Calculated properties

r2SCAN predicts that Ni3Sb2 (Ibam) has a volume of 15.7 Å³/atom.
HSE06 gives hexagonal tungsten monocarbide (+1.5% uniaxial strain parallel to [11-20]) a volume of 10.4 Å³/atom. When unstrained WC (P-6m2) is measured, the volume is 10.38 Å³/atom (300 K, diffraction).
TM gives WSi (P213) a volume of 14.2 Å³/atom.
r2SCAN predicts that tetragonal perovskite strontium zirconium oxide (at p = 3 GPa) has a volume of 13.7 Å³/atom. When SrZrO3 (Pnma) at ambient pressure is measured, the volume is 13.79 Å³/atom (diffraction).
HSE06+D3(BJ) predicts that TeS2 (P63/mmc) has a volume of 23.1 Å³/atom.
PBEsol gives Pd2InSn (Pmmm) a volume of 18.0 Å³/atom.
PET-OMat-S (machine-learned potential) predicts that Na2LaReN4 (I-4) has a volume of 17.9 Å³/atom.
PET-MAD-S 1.6+D3(BJ) (machine-learned potential) predicts that Cd2Hg3Te5 (R3m) has a volume of 34.7 Å³/atom.
r2SCAN predicts that β-MnO2 (P42/mnm) (-0.75% biaxial strain in the (001) plane) has a volume of 9.1 Å³/atom. In the lab, unstrained MnO2 (P42/mnm) shows a volume of 9.25 Å³/atom (diffraction).
HSE06+D3(BJ) predicts that C22H18O2 (P-1) (at p = 1 GPa) (remark: doubtful: the cell isn't fully relaxed) has a volume of 8.5 Å³/atom. Experimentally, C22H18O2 (P-1) at ambient pressure has a volume of 9.35 Å³/atom (100 K, diffraction).
PBEsol gives InZr3C2 (P63/mmc) a volume of 16.1 Å³/atom.
r2SCAN gives Cr6In6P2N (C2/m) a volume of 18.4 Å³/atom.
mBEEF predicts that Ti4InCN2 (P-6m2) has a volume of 12.0 Å³/atom.
HSE06 gives Mo7Co6 (R-3m) (+3% uniaxial strain along [1-100]) a volume of 12.8 Å³/atom.
r2SCAN gives Cu4AgAl5 (P4/mmm) (-2.4% uniaxial strain along [110]) a volume of 13.7 Å³/atom.
PBEsol predicts that scandium dioxide (C2/m) (ε_biax = -2.4% in the (001) plane) has a volume of 10.1 Å³/atom.